Calculated properties

formula  space group  case  method  remark  result  experimental value
Sc2AsSe  R-3m  (11-20) surface plane, 5.7 Å slab  DFT-HSE06  -  electronic DOS in a window of about ±0.2 eV centered on the Fermi energy 0.341 states/eV per atom  -
V2Pt  Fmmm  (001) surface, 11.7 Å film  DFT-HSE06  -  electronic DOS in a window of about ±0.2 eV centered on the Fermi energy 0.933 states/eV per atom  -
Al2GaCu8  P-1  -  vdW-DF3-opt2  doubtful: it includes the strain energy of another functional's geometry  formation energy per atom -0.14 eV per atom  -
Ga6RhSr2  -  thin film exposing the (10-10) face, approximately 10 Å thick, indexed in the ordered unit cell, with Sn on the outermost Ga sites  DFT-r2SCAN  -  electronic DOS in a window of about ±0.2 eV centered on the Fermi energy 0.369 states/eV per atom  -
CrSrF4  I4/mcm  Cl-for-F substitution, 1 out of 16  LDA+U  -  computed largest energy gap near the Fermi level 3.036 eV; computed electronic gap between occupied and empty levels 3.036 eV  -
ferroelectric TaLiO3  R3c  Re-for-Li substitution, 1 out of 8  DFT-HSE06  doubtful  computed largest energy gap near the Fermi level 2.449 eV  undoped TaLiO3 (R3c): band gap 4.53 eV (powder, diffuse reflectance)
InCuS2  Pnma  (100) surface plane, 12.8 Å slab  DFT-PBEsol  -  computed energy band gap 0.72 eV  bulk InCuS2 (chalcopyrite): band gap 1.5 eV (direct, rounded value)
InNaK2As2  C2/c  -  DFT-r2SCAN  -  lattice constant a 9.586 Å; lattice parameter b 15.31 Å; unit-cell edge length c 6.771 Å  -
Nb2WAlC2  P63mc  In substituting for Al, 1 in 8  r2SCAN+rVV10  -  electronic DOS in a window of about ±0.4 eV centered on the Fermi energy 0.377 states/eV per atom  -
Pb2BaS3  P-3m1  neutral Pb vacancy defect, relative to the pure elements, supercell of 24 atoms  AM05  doubtful: it includes the strain energy of another functional's geometry  ΔEf 2.92 eV  -
NiCoSi  Pnma  -  DFT-PBEsol  -  formation energy per atom -0.57 eV per atom  -
ZnAgMg2Ba  I4mm  (100) surface plane, 4.6 Å slab  rev-vdW-DF2  doubtful  electronic DOS in a window of about ±0.2 eV centered on the Fermi energy 0.582 states/eV per atom  -
beta′-MoO3  -  Zr-for-Mo substitution (site 2 of 2), 1 out of 8  DFT (LDA)  doubtful: it includes the strain energy of another functional's geometry  substitution energy 0.51 eV  -
ZnMg5O6  P-4m2  (110) surface plane, 4.0 Å slab  DFT-r2SCAN  -  surface energy 1.22 J/m²  -
Bi2CdBa2  Cmc2_1  (100) surface plane, 10.0 Å slab  DFT-PBEsol  -  surface energy 0.64 J/m²  -
Zn2HgBe3Te6  P3m1  neutral Be vacancy defect (site 2 of 3), relative to the pure elements, supercell of 36 atoms  SevenNet-l3i5 (machine-learned potential)  -  ΔEf 1.06 eV  -